Li₂TlPO₄ (I4̄2m), -1.5% uniaxial strain along [100], other dimensions held; HSE06+BSE; ground-state direct-exciton binding energy 0.566 eV; first bright exciton energy E_X 3.914 eV; index of refraction n at a wavelength of 589 nm accounting for electron-hole attraction 2.141
NbP2 (C2/m); DFT-r2SCAN; volume per atom 16.1 A^3/atom
Cs2HgPo2 (C2/m); LDA (VWN); hole eff. mass (directional harmonic avg.) 0.499 m₀
TaAu₅ (C2/m); r²SCAN-L; mean density of states in a window of roughly ±0.2 eV centred on E_F 0.449 states/eV per atom
potassium azide (KN₃) (R3̄m); BLYP+D3(BJ); heat of formation -0.44 eV/atom; vs measured: KN3 (I4/mcm): formation enthalpy -0.00358 eV/atom
sodium bismuth fluoride (NaBiF₄) (P4/mmm); DFT (LDA); single-crystal elastic constant C13 40.51 GPa; single-crystal elastic constant C33 108.5 GPa; single-crystal elastic constant C44 18.41 GPa; Poisson's ratio from the Hill-averaged bulk and shear moduli 0.322; v_L (polycrystal) 4.260 km/s; transverse acoustic velocity v_T in polycrystalline form 2.183 km/s
chalcopyrite silver gallium sulfide (I4̄2d); PBEsol on HSE06 bands+SOC; isotropic average of the electron mobility at T = 300 K 466.5 cm2/V·s; electron mobility perpendicular to the c axis at 300 K 466.1 cm2/V·s; electron mobility parallel to c at 300 K 467.2 cm2/V·s; p-type carrier mobility at 300 K (orientational average) 34.46 cm2/V·s; μ_h in the basal plane at 300 K 27.36 cm2/V·s; c-axis hole mobility at 300 K 48.66 cm2/V·s
BaLaZn₃In (P3m1); HSE12; transverse acoustic velocity v_T in polycrystalline form 1.760 km/s; Debye temperature derived from elastic moduli 193.0 K
ordered NaIn₀.₅Ga₀.₅Se₂ (I4̄); PET-OMat-S (machine-learned potential); lowest zone-center optical phonon frequency (negative if imaginary) 49.50 cm⁻¹
LaNiAl₃ (I4mm); r²SCAN+rVV10; volume per atom 19.1 A^3/atom
ordered Sn₀.₅Ge₀.₅Se₂ (C2/m); optB88-vdW; lowest zone-center optical phonon frequency (negative if imaginary) 58.13 cm⁻¹
PbP (R3m); r²SCAN+rVV10 (remark: doubtful); lattice constant c 23.40 Å
In3Ga3PAs5 (Pmm2); PET-OMAD-S (machine-learned potential); G_H 29.60 GPa; Young's modulus E in the Hill approximation 76.25 GPa; Poisson's ratio from the Hill-averaged bulk and shear moduli 0.288; Vickers hardness (empirical model) 4.470 GPa; v_L (polycrystal) 4.320 km/s; transverse acoustic velocity v_T in polycrystalline form 2.358 km/s
Al₅N₂PAs₂ (R3m); PET-OMAD-S (machine-learned potential); G_H 34.33 GPa; Young's modulus E in the Hill approximation 91.79 GPa; single-crystal elastic constant C11 125.5 GPa; single-crystal elastic constant C12 72.96 GPa; single-crystal elastic constant C13 61.02 GPa; single-crystal elastic constant C33 218.9 GPa
Cs₃Au₂Cl (P4/mmm); DFT-r2SCAN; volume per atom 37.9 A^3/atom
CuIn₂ (Fm3̄m); DFT-PBEsol; electron-phonon coupling parameter 0.310; electron mean free path at 300 K 19.87 nm
CsRbZnS (F4̄3m); DFT-r2SCAN (remark: doubtful: two programs disagree under PBEsol); ε(0) 24.1
NbNiCo₄ (F4̄3m); DFT-r2SCAN (remark: doubtful; without LO-TO splitting); ω_max(Γ) 391 cm⁻¹
ScCu₂Ga (P4/mmm); optB88-vdW; mean density of states in a window of roughly ±0.2 eV centred on E_F 0.453 states/eV per atom; average band velocity magnitude at E_F 5.306 10⁵ m/s
In₂SeCl₄ (I4/mmm); DFT-r2SCAN; heat of formation -0.66 eV/atom
Ga2AlNAs2 (I-4m2); SOGGA11 (remark: without LO-TO splitting); ω_max(Γ) 450 cm⁻¹
TaW₅ (Cmmm); vdW-DF3-opt2; volume per atom 16.1 A^3/atom
ordered In₀.₇₅Al₀.₂₅P₀.₅As₀.₅ (C2); DFT-r2SCAN; heat of formation -0.46 eV/atom
ruthenium diboride (RuB₂) (Pmmn); DFT (LDA); mean density of states in a window of roughly ±0.2 eV centred on E_F 0.218 states/eV per atom
Ti3NbN4 (Pmm2); DFT-r2SCAN; magnetic moment per atom 0.32 μ_B/atom
YLuNb₂O₈ (I4̄); SevenNet-l3i5 (machine-learned potential) (remark: doubtful: the cell and its end members may not have kept one structure); formation energy referenced to the I41/a phases of YNbO₄ and LuNbO₄ 2.215 meV/atom
PtNi4 (I4/m); WC; mean density of states in a window of roughly ±0.2 eV centred on E_F 1.510 states/eV per atom; near-E_F spin polarization -73.44 %; highest spin moment of any atom 0.678 μB
orthorhombic zinc monoarsenide, at 8 GPa; DFT-PBEsol; volume per atom 17.4 A^3/atom; vs measured: ZnAs (Pbca) at ambient pressure: volume 19.46 Å³/atom (100 K, diffraction)
HgTlF₆ (P1̄); rVV10; mean density of states in a window of roughly ±0.2 eV centred on E_F 0.622 states/eV per atom; G_H 9.20 GPa; Young's modulus E in the Hill approximation 25.06 GPa; Poisson's ratio from the Hill-averaged bulk and shear moduli 0.361
PbP₂Te₄ (R3̄m); r²SCAN+rVV10 (remark: without LO-TO splitting); ω_max(Γ) 275 cm⁻¹
TiSi₃C₄ (P4̄m2), at 8 GPa; DD-r²SCANH; calculated bandgap 1.89 eV
Sc₂MnNi₂Sn (P3̄m1), on the lattice of Sc2MnRu2Sn; PBEsol+SOC; mean density of states in a window of roughly ±0.2 eV centred on E_F 0.887 states/eV per atom; highest spin moment of any atom 3.519 μB; max. abs. orbital moment on a single atom 0.016 μB